We ran r²SCAN on rhombohedral SrZn(SeO4)2 [R-3] and found that its static k value is 11.7.

We ran r²SCAN and PBEsol+U on monoclinic zinc manganese selenide Zn2MnSe3 [Cc] and found that its static k value is 9.8.

We ran r²SCAN and HSE06 on Ca2Ru2O7 [Ima2] and found that its static k value is 36.6.

When mullite-type Bi2Fe4O9 is calculated with r²SCAN+U and PBEsol+U, the static k value is 17.8. When it is measured, the static permittivity is 10 (combustion-synthesised material).

When beta-thorium tetrachloride is calculated with r²SCAN and r²SCAN+rVV10, the static k value is 9.5.

When trigonal strontium manganese antimonide SrMn2Sb2 [P-3m1] is calculated with r²SCAN+rVV10 and HSE06, the static k value is 13.0.

When monoclinic VP2O7 [P21] is calculated with r²SCAN+U and HSE06, the static k value is 10.9.

When Bi6SeO12 [R-3] is calculated with r²SCAN, the static k value is 32.1.

When orthorhombic Ag(O2)F [C2221] is calculated with r²SCAN and HSE06, the static k value is 7.7.

We ran r²SCAN+U and HSE06 on K3Co2F7 [C2] and found that its static k value is 6.8.

When monoclinic bismuth zinc fluoride Bi2ZnF8 [C2/m] is calculated with r²SCAN, the static k value is 18.7.

We ran r²SCAN and r²SCAN+rVV10 on monoclinic calcium gold fluoride CaAu2F12 [C2] and found that its static k value is 4.0.

We ran r²SCAN on rhombohedral strontium nitride hydride [R-3m] and found that its static k value is 18.3.

We ran r²SCAN on trigonal magnesium mercury sulfide MgHgS2 [P3m1] and found that its static k value is 11.4.

When schaurteite (Ca3Ge(SO4)2(OH)6·3H2O) is calculated with r²SCAN, the static k value is 6.1.

When tetragonal Y2O2(SeO4) [I41/acd] is calculated with r²SCAN, the static k value is 12.4.

We ran r²SCAN on Ba2GaTaO6 [Fm-3m] and found that its static k value is 28.3.

We ran r²SCAN on Li4TeO5 [P-1] and found that its static k value is 16.9.

When monoclinic TlZnAsO4 [P21] is calculated with r²SCAN, the static k value is 12.8.

When orthorhombic calcium magnesium selenide Ca2MgSe3 [Immm] is calculated with r²SCAN, the static k value is 24.1.

We ran r²SCAN on orthorhombic magnesium zinc oxide Mg3ZnO4 [Cmmm] and found that its static k value is 12.3.

When Sr2Hf7O16 [R-3] is calculated with r²SCAN, the static k value is 17.9.

When defect chalcopyrite zinc aluminum telluride is calculated with r²SCAN and r²SCAN+rVV10, the static k value is 9.7.

We ran r²SCAN+U and HSE06 on monoclinic indium gallium molybdenum oxide InGa2MoO6 [C2/c] and found that its static k value is 9.4.

When triclinic manganese iron tungsten oxide Mn2FeWO6 [P1] is calculated with r²SCAN+U and HSE06, the static k value is 23.0.

We ran r²SCAN on cubic indium gallium arsenide InGa7As8 [F-43m] and found that its static k value is 14.1.

When monoclinic Ba2P7I [P21/m] is calculated with r²SCAN and r²SCAN+rVV10, the static k value is 11.1.

When cubic Ga8As7P [F-43m] is calculated with r²SCAN, the static k value is 13.2.

When orthorhombic Sr2BN2F [Pnma] is calculated with r²SCAN, the static k value is 9.8.

When RbGdO2 [R-3m] is calculated with r²SCAN and HSE06, the static k value is 16.2.

We ran r²SCAN on monoclinic potassium tetrafluoroaluminate [P21/m] and found that its static k value is 4.9.

When kyawthuite (bismuth antimonate) is calculated with r²SCAN, the static k value is 19.8. When it is measured, the static permittivity is 19.3 (powder, microwave dielectric measurement).